We ran PBE on Rh2Co2Pb5 (Fmmm, No. 69) and found that its lattice constant a is 5.689 Å, its lattice constant b is 9.734 Å and its lattice constant c is 26.88 Å.
When Ga3B2P3Sb2 (R3m) (at 4 GPa) is calculated with r2SCAN+D4, the density of states within about 0.2 eV of the Fermi level is 0.103 states/eV per atom.
We ran PBE on titanium orthosilicate (Cmmm, No. 65) (-1.5% uniaxial deformation along [100]) and found that its volume is 9.3 Å³ per atom.
When Sn7ZnO8 (Cm, No. 8) is calculated with LDA, the hole mass (harmonic mean over directions) is 2.323 m_e.
When unstrained WO3 (P21/c) is measured, the volume is 13.22 Å³/atom (diffraction). We ran PBE on cubic tungsten trioxide (-1.5% uniaxial deformation along [111]) and found that its volume is 13.9 Å³ per atom.
When TaNbVN3 (P3m1, No. 156) (+1.5% uniaxial deformation along [0001]) is calculated with LDA, the mean transverse strain is -0.272 %.
When ZrFe6Ge6 (P6/mmm) (-2.4% biaxial strain in the (11-20) plane) is calculated with PBEsol, the net moment is 0.53 μB per atom.
We ran LDA on Ti3Bi (P63/mmc) and found that its density of states within about 0.2 eV of the Fermi level is 1.510 states/eV per atom.
We ran r2SCAN+rVV10 on Ti3Al (P63/mmc) (+1.2% shear strain between [0001] and [1-100]) and found that its energy relative to the unstrained cell is 0.499 meV/atom and its shear stress is 0.811 GPa.
Experimentally, Ba0.5Sr0.5TiO3 (alloy, Pm-3m) has an optical gap of 3.96 eV (film). We ran PBE0 on BST50 (P4/mmm, No. 123) and found that its calculated band gap is 4.01 eV.
When PdCo11 (Pmm2, No. 25) (external pressure of 10 GPa) is calculated with PBEsol, the calculated band gap is 0.00 eV.
We ran MACE-MPA-0 (machine-learned potential) on GeSn6C (Pm, No. 6) and found that its energy of formation is 0.33 eV per atom.
We ran LDA on BeSO4 (F-43m) and found that its calculated smallest direct gap is 5.992 eV.
When YAlB2N4 (P3m1) is calculated with LDA, the calculated smallest direct gap is 1.403 eV.
When PbZnS2 (P3m1, No. 156) is calculated with r2SCAN, the calculated band gap is 1.09 eV.
When HfZrTi2Si4 (Pmmm, No. 47) is calculated with PW91, the density of states within about 0.2 eV of the Fermi level is 0.536 states/eV per atom.
We ran PBE on VFe2BP (Cmcm, No. 63) and found that its energy of formation is -0.30 eV per atom.
As measured, CuI (marshite, F-43m) has a formation enthalpy of -67.8 kJ/mol (298 K). We ran LDA on rock-salt copper(I) iodide and found that its energy of formation is -0.20 eV per atom.
When Fe2PtNi9 (P4/mmm) is calculated with PBE, the lattice constant a is 3.586 Å, the lattice constant c is 10.71 Å, the density is 10.06 g/cm³ and the mean distance to the nearest neighbour is 2.495 Å.
We ran r2SCAN on Hf8C3N3 (Cm, No. 8) (Cm ordering, 67% unlike pairs) and found that its density is 13.10 g/cm³, its mean distance to the nearest neighbour is 2.238 Å, its lattice constant a is 10.30 Å, its lattice constant b is 4.540 Å, its lattice constant c is 9.093 Å and its β of the conventional cell is 116.2 °.
Experimentally, unstrained Al2O3 (R-3c) has a band gap of 9.0 eV. When corundum (alumina) ((0001) biaxial strain, ε = -2.4%) is calculated with PBE, the calculated smallest direct gap is 6.276 eV.
We ran Stillinger-Weber (force field) on zinc telluride ((001) biaxial strain, ε = +1.2%) and found that its energy relative to the unstrained cell is 1.776 meV/atom and its mean in-plane stress, positive in tension is 0.843 GPa.
We ran r2SCAN on AlBN2 (P3m1) and found that its mean electron mass is 0.49 electron masses.
When AlB4N5 (R3m) (-1% biaxial strain in the (10-10) plane) is calculated with PBEsol, the mean electron mass is 0.48 electron masses.
We ran PBE on CdFeTe2 (P-4m2, No. 115) ((001) biaxial strain, ε = +1%) (remark: doubtful) and found that its density of states within about 0.4 eV of the Fermi level is 0.692 states/eV per atom.
When MgCuSbBr (P4/mmm, No. 123) is calculated with LDA, the volume is 21.6 Å³ per atom.
We ran PBEsol on AgCu2Bi (F-43m, No. 216) and found that its volume is 17.3 Å³ per atom.
We ran SevenNet-0 (machine-learned potential) on HfNbCl6 (Fm-3m, No. 225) and found that its lowest optical phonon at the zone centre (negative if imaginary) is -86.27 cm⁻¹.
When In4GaSb3N2 (Imm2, No. 44) is calculated with PET-MAD-S 1.6 (machine-learned potential) (remark: without LO-TO splitting), the top optical phonon is 569 cm⁻¹.
When PbZrNAs (P3m1, No. 156) is calculated with rev-vdW-DF2, the calculated band gap is 0.00 eV.
We ran PBE on Sc2TaNbO8 (P2, No. 3) ([010], [100] shear strain component = +2.25%) and found that its energy relative to the unstrained cell is 1.135 meV/atom and its shear stress is 1.361 GPa.
We ran PBE+D3 on B2NP (Cm, No. 8) (-2.4% uniaxial deformation along [001]) and found that its volume is 9.7 Å³ per atom.